Formula	Space group	System	Theory	Remark	Result	experiment
monoclinic Sc2AlN3	P2/m, monoclinic	-	HSE06	-	calculated widest gap near the Fermi level 1.483 eV; calculated gap between filled and empty levels 1.483 eV	-
rhombohedral Ag2Ti3TeP6O24	R3, rhombohedral	-	r2SCAN	-	calculated widest gap near the Fermi level 2.264 eV; calculated gap between filled and empty levels 2.264 eV	-
2H-WS2	P63/mmc	neutral S vacancy, 24-atom cell	HSE06	-	calculated widest gap near the Fermi level 0.836 eV; calculated gap between filled and empty levels 0.836 eV	undoped WS2 (2H, P63/mmc): band gap = 1.35 eV (single crystal, 300 K, indirect, optical absorption)
Mo4S3Se3Te2	P3m1	-	HSE06@PBE	-	calculated widest gap near the Fermi level 0.727 eV; calculated gap between filled and empty levels 0.727 eV	-
monoclinic ordered Ge0.25Si0.75O2	C2, monoclinic	neutral F_i, 24 atoms per supercell	r2SCAN	-	calculated widest gap near the Fermi level 3.949 eV; calculated gap between filled and empty levels 1.409 eV	-
GaS (gallium(II) sulfide)	-	neutral V_S in a sheet, 36 atoms per supercell	PBE	-	calculated widest gap near the Fermi level 1.026 eV; calculated gap between filled and empty levels 1.026 eV	-
WSSe	-	sheet	GFN1-xTB (tight binding)	-	calculated widest gap near the Fermi level 2.100 eV; calculated gap between filled and empty levels 2.100 eV	-
trigonal WMo3S4Se4	P3m1, trigonal	neutral Se_S (site 2 of 4), 36 atoms per supercell	GFN1-xTB (tight binding)	doubtful: it relaxed to a cell whose proportions differ from the given one's by over 8%	calculated widest gap near the Fermi level 0.425 eV; calculated gap between filled and empty levels 0.425 eV	-
orthorhombic ordered Ge0.0625Si0.9375	Amm2, orthorhombic	P_Si (site 10 of 11), substituted fraction x = 1/30	RPBE	-	calculated widest gap near the Fermi level 0.484 eV; calculated gap between filled and empty levels 0.000 eV	-
tetragonal CsHgF3	P4/mmm, tetragonal	neutral V_F (site 1 of 2), 30-atom simulation cell, +2% equibiaxial strain parallel to (001)	PBE+D3	-	calculated widest gap near the Fermi level 0.505 eV; calculated gap between filled and empty levels 0.000 eV	-
tetragonal CdIn2O4 (cadmium indate)	I41/amd, tetragonal	-	PBE0@PBE	-	calculated widest gap near the Fermi level 3.022 eV; calculated gap between filled and empty levels 3.022 eV	-
rhombohedral Sc2InAl2N5	R3m, rhombohedral	neutral Al_In, 40 atoms per supercell	PBE0	-	calculated widest gap near the Fermi level 2.640 eV; calculated gap between filled and empty levels 2.640 eV	-
rhombohedral LuAlO3 (LuAP)	R3c, rhombohedral	Cd_Al, doped with 12.5% cadmium	PBE0	-	calculated widest gap near the Fermi level 5.475 eV; calculated gap between filled and empty levels 0.000 eV; net spin moment of the cell 1 μB; largest spin moment on one atom 0.113 μB	-
NaAsF6	R-3	-	PBEsol	-	calculated widest gap near the Fermi level 5.095 eV; calculated gap between filled and empty levels 5.095 eV	-
hexagonal MgTe (magnesium telluride)	P6422, hexagonal	neutral V_Mg, 24 atoms per supercell	r2SCAN+D3(BJ)	doubtful: the moment doesn't fit the electron count, so bands are partly filled on this k-mesh	calculated widest gap near the Fermi level 2.114 eV; calculated gap between filled and empty levels 0.000 eV	undoped MgTe (phase not stated): band gap = 3.5 eV (approximate)
Mo2SSe3	P-1	-	HSE06@PBE	-	calculated widest gap near the Fermi level 1.283 eV; calculated gap between filled and empty levels 1.283 eV	-
monoclinic HfSnO4	Cm, monoclinic	neutral V_O (site 2 of 8), 36 atoms per supercell	PBEsol	-	calculated widest gap near the Fermi level 2.378 eV; calculated gap between filled and empty levels 0.338 eV	-
monoclinic NiPS3 (nickel phosphorus trisulfide)	C2/m, monoclinic	-	r2SCAN+rVV10	-	calculated widest gap near the Fermi level 1.477 eV; calculated gap between filled and empty levels 1.477 eV	band gap = 1.6 eV (monoclinic, approximate)
inverse spinel magnesium gallate	Imma, orthorhombic	In_Ga (6-fold site), substituted fraction x = 1/8	PBEsol+D3(BJ)	-	calculated widest gap near the Fermi level 2.474 eV; calculated gap between filled and empty levels 2.474 eV	-
Ga2Al5As7	P1	neutral Ga vacancy, 28-atom cell	PBE	-	calculated widest gap near the Fermi level 1.236 eV; calculated gap between filled and empty levels 0.000 eV	-
hexagonal ordered Mo0.5W0.5Se2	P-6m2, hexagonal	neutral V_Se (next to 3 W), 24 atoms per supercell	HSEsol	-	calculated widest gap near the Fermi level 1.056 eV; calculated gap between filled and empty levels 1.056 eV	Mo0.5W0.5Se2 (monolayer, P63/mmc): optical gap = 1.57 eV (monolayer, 300 K, photoluminescence)
rock-salt TlBr	Fm-3m	neutral H interstitial, 32-atom cell	r2SCAN	-	calculated widest gap near the Fermi level 1.629 eV; calculated gap between filled and empty levels 1.629 eV	undoped TlBr (CsCl type, Pm-3m): band gap = 2.68 eV
orthorhombic lead hafnate	Pbam, orthorhombic	neutral V_Pb (8-fold site), 40 atoms per supercell	PBE	-	calculated widest gap near the Fermi level 3.017 eV; calculated gap between filled and empty levels 0.000 eV	undoped PbHfO3 (perovskite, Pbam): band gap = 3.4 eV (optical measurement)
tetragonal Li2PbGeS4	I-42m, tetragonal	neutral V_Pb, 32 atoms per supercell	HSE06	doubtful: the moment doesn't fit the electron count, so bands are partly filled on this k-mesh	calculated widest gap near the Fermi level 2.595 eV; calculated gap between filled and empty levels 0.000 eV; net spin moment of the cell 0.750 μB; largest spin moment on one atom 0.085 μB	undoped Li2PbGeS4 (I-42m): optical gap = 2.41 eV (reported as an indirect gap, at an unstated temperature)